Simulation summary

crystal	space group	case	functional	remark	result	measured
orthorhombic SnZrTe₄	Imm2	-	optPBE-vdW	-	N(E) within ~0.2 eV of E_F 0.353 states/eV per atom	-
thortveitite-type Sc₂Ge₂O₇	C2/m	-	DFT (LDA)	-	average volume per atom 12.2 Å^3/atom	-
trigonal Al₂Ga₂PAs₃	P3m1	-	PBEsol+D3(BJ)	doubtful: it includes the strain energy of another functional's geometry	formation enthalpy -0.34 eV atom⁻¹	-
cubic InCu₇	Fm3̄m	-	hybrid DFT (HSE06)	-	minimum optical phonon frequency ω_min at the Γ point (imaginary modes negative) 73.59 cm^-1	-
monoclinic PtHfSr₂O₆	C2/m	-	mBJ	doubtful	directional harmonic mean hole mass ⟨1/m_h*⟩⁻¹ 3.043 m_e	-
rhombohedral Tl₂BaSe₂O₈	R3̄m	-	LAK	-	electron effective mass 0.78 m_e	-
tetragonal Al₃Cu₂Ni₂	I4mm	+2.4% biaxial strain in the (001) plane, other dimensions held	rev-vdW-DF2	-	N(E) within ~0.2 eV of E_F 0.346 states/eV per atom	-
monoclinic C₁₈H₈N₄O₂	P2₁/c	at 1 GPa	r²SCAN+D3(BJ)	-	longest H bond length in the first coordination shell 1.082 angstrom; change in cell volume -5.350 %	-
rhombohedral NiRu₆Fe₂Sc₃	R3̄m	on the lattice of Sc3Fe2Co6Ni	DFT (PBEsol)	-	nearest-neighbor distance averaged over all atoms 2.457 angstrom; average Ru-site bond length (7 nearest neighbors) 2.381 angstrom	-
trigonal In₄Se₃S	P3m1	-	DFT (LDA)	doubtful: it includes the strain energy of another functional's geometry	formation enthalpy -0.50 eV atom⁻¹	-
Cd8Se3Te5	P3m1	-	DFT (r2SCAN)	-	average volume per atom 32.8 Å^3/atom	-
rhombohedral Ag₃LiNa₂C₆	R32	-	hybrid DFT (HSE06)	doubtful: two programs disagree under PBEsol	absorption edge at α = 10 μm⁻¹ 4.098 eV; R(589 nm) 8.805 %; n(589 nm) 1.844; absorption index k at 589 nm 0.000	-
rhombohedral W₃Mo₃Si₂	R32	+1% biaxial strain in the (0001) plane	hybrid DFT (HSE06)	-	calculated E_gap 0.00 eV	-
tetragonal CuFr₂Cl₅	P4/mmm	+1.5% biaxial strain in the (001) plane	DFT (r2SCAN)	doubtful: the k-mesh, or the interpolation on it, may be too coarse	max. atomic spin moment m_s 0.542 μB	-
alpha-PbO	P4/nmm	+2.25% shear strain between [100] and [001]	rVV10	-	electron effective mass 0.31 m_e	-
spinel Mg₂GeO₄	-	at 2.5 GPa	MACE-MPA-0+D3(BJ) (machine-learned potential)	-	average volume per atom 10.1 Å^3/atom	Mg2GeO4 (Fd-3m) at ambient pressure: volume 10.01 Å³/atom (diffraction)
tetragonal AlInBaO₄	I4mm	-	WC	-	calculated E_g^dir 1.319 eV	-
BaSrMg4O6	C2/m	-	GW (G₀W₀@HSE06)	-	calculated E_gap 4.47 eV	-
monoclinic HgBa₅	C2/m	-	DFT (PBEsol)	-	elastic-constant Debye temperature T_D 116.0 K	-
ullmannite-type BiIrSe	-	+1.6% uniaxial strain along [111]	GLLB-SC	-	directional harmonic mean hole mass ⟨1/m_h*⟩⁻¹ 0.302 m_e	-
monoclinic Bi₅PbHg₂	Cm	+2.4% biaxial strain in the (010) plane	DFT (PBEsol)	-	N(E) within ~0.2 eV of E_F 0.477 states/eV per atom; strain energy E_s 2.814 meV per atom; ⟨σ_∥⟩ (tension positive) 0.666 GPa	-
tetragonal CoCr₈	I4/mmm	+1.2% uniaxial strain along [100]	MEAM (force field)	-	average volume per atom 11.8 Å^3/atom	-
trigonal Al₃InAs₂P₂	P3m1	-	DFT (r2SCAN)	-	formation enthalpy -0.58 eV atom⁻¹	-
Mn3CoNi4	P4/mmm	-	OFR2	-	N(E) within ~0.2 eV of E_F 1.091 states/eV per atom; DOS spin polarization near E_F 21.79 %; max. atomic spin moment m_s 1.916 μB	-
tetragonal NbSi₅C₆	P4̄m2	-	DFT (PBEsol)	-	formation enthalpy -0.08 eV atom⁻¹	-
tetragonal SnInAgTe₄	I4̄	-	hybrid DFT (HSE06)	-	average volume per atom 35.2 Å^3/atom	-
tetragonal AgLa₂LiO₂S₂	P4̄m2	-	DFT (r2SCAN)	-	formation enthalpy -2.52 eV atom⁻¹	-
triclinic Cd₂SiGeP₃Bi	P1	-	PET-MAD-S 1.6+D3(BJ) (machine-learned potential)	-	formation enthalpy -0.06 eV atom⁻¹	-
monoclinic TiS₂	C2/m	-	rev-vdW-DF2	-	formation enthalpy -1.47 eV atom⁻¹	TiS2 (A (low-temperature solid), P-3m1): formation enthalpy -407.1 kJ/mol (298 K)
orthorhombic SnGe₃Si₆	Imm2	-	SCAN	doubtful: it includes the strain energy of another functional's geometry	formation enthalpy 0.07 eV atom⁻¹	-
MoFe3	Pmmn	-	SevenNet-0 (machine-learned potential)	without LO-TO splitting	highest Γ-point phonon frequency 268 cm^-1	-
tetragonal Sn₂CaBaO₆	P4/mmm	-	DFT (r2SCAN)	-	average volume per atom 13.6 Å^3/atom	-